Calculated properties

r2SCAN+rVV10 gives Pa1 Pu1 Rb2 Se4 (P2/m) a mean atomic volume of 31.5 A^3/atom.
r2SCAN meta-GGA gives V1 Zr1 (P4/nmm) a mean atomic volume of 19.2 A^3/atom.
r2SCAN meta-GGA predicts that Ru4AuAl5 (P4/mmm) has a mean atomic volume of 13.7 A^3/atom.
r2SCAN+rVV10 gives MnSe2 (Cmce) a mean atomic volume of 21.4 A^3/atom. Experimentally, MnSe2 (Pa-3) has a volume of 22.02 Å³/atom (diffraction).
r2SCAN meta-GGA gives CsIrF6 (R-3) a mean atomic volume of 17.6 A^3/atom.
r2SCAN meta-GGA predicts that ScTiRu2 (Fm-3m) has a mean atomic volume of 15.2 A^3/atom.
r2SCAN+U predicts that Mn3 Na1 O12 V4 (C2/m) has a mean atomic volume of 9.9 A^3/atom.
r2SCAN+U predicts that Cr1 F4 Fr1 (P-62m) has a mean atomic volume of 17.9 A^3/atom.
r2SCAN meta-GGA gives Al2 Ba1 Zn2 (I4/mmm) a mean atomic volume of 22.2 A^3/atom.
r2SCAN meta-GGA predicts that C4 Hf5 O1 (C2/m) has a mean atomic volume of 12.4 A^3/atom.
r2SCAN meta-GGA predicts that Ag2 Ba1 Ca1 P2 (P-3m1) has a mean atomic volume of 23.3 A^3/atom.
r2SCAN meta-GGA predicts that FeNi2Rh (I-4m2) has a mean atomic volume of 11.9 A^3/atom.
r2SCAN meta-GGA predicts that As1 Br1 O8 P2 (C2/m) has a mean atomic volume of 14.0 A^3/atom.
r2SCAN meta-GGA predicts that Ga8 In3 Sn1 (R3m) has a mean atomic volume of 21.2 A^3/atom.
r2SCAN meta-GGA gives Ca2 La2 Y1 (P-3m1) a mean atomic volume of 39.4 A^3/atom.
r2SCAN meta-GGA predicts that F6 Se1 Sr1 (Fm-3m) has a mean atomic volume of 20.6 A^3/atom.
r2SCAN meta-GGA gives H6 Ir1 K4 (Im-3m) a mean atomic volume of 22.3 A^3/atom.
r2SCAN meta-GGA gives CuInS2 (copper indium sulfide) (R3m) a mean atomic volume of 19.6 A^3/atom. In the lab, CuInS2 (I-42d) shows a volume of 21.04 Å³/atom (diffraction).
r2SCAN+rVV10 gives C14H17Cl3CuN2O2 (P-1) a mean atomic volume of 10.6 A^3/atom.
r2SCAN meta-GGA gives WNi4P16 (C2/c) a mean atomic volume of 14.5 A^3/atom.
r2SCAN+rVV10 predicts that C18H18N8NiO2 (P-1) has a mean atomic volume of 9.6 A^3/atom. Experiment gives it a volume of 10.50 Å³/atom (298 K, diffraction).
r2SCAN meta-GGA predicts that Co1 Ir1 Zr3 (C2/m) has a mean atomic volume of 18.8 A^3/atom.
r2SCAN meta-GGA gives RbCr3Se3 (P63/m) a mean atomic volume of 24.4 A^3/atom.
r2SCAN meta-GGA gives LiBeN2H5F4 (lithium hydrazinium fluoroberyllate) (Pna2_1) a mean atomic volume of 8.4 A^3/atom. In experiments on it, the volume is 8.61 Å³/atom (diffraction).
r2SCAN meta-GGA gives Mo1 Rh6 Ti1 (P4/mmm) a mean atomic volume of 14.0 A^3/atom.
r2SCAN meta-GGA predicts that Nb2VRu5 (Pbam) has a mean atomic volume of 14.6 A^3/atom.
r2SCAN meta-GGA predicts that B1 Sb1 Ta2 (P6_3/mmc) has a mean atomic volume of 16.3 A^3/atom.
r2SCAN+U+rVV10 gives Br6 Ge1 Tl1 V1 (P312) a mean atomic volume of 32.1 A^3/atom.
r2SCAN meta-GGA predicts that Bi1 Cu5 La12 (Immm) has a mean atomic volume of 30.2 A^3/atom.
r2SCAN meta-GGA predicts that Nb1 Te4 Zr4 (I4/m) has a mean atomic volume of 24.9 A^3/atom.
r2SCAN meta-GGA gives SrHgOSe (P63mc) a mean atomic volume of 23.5 A^3/atom.
r2SCAN+rVV10 gives RbKAgI3 (P21/m) a mean atomic volume of 41.5 A^3/atom.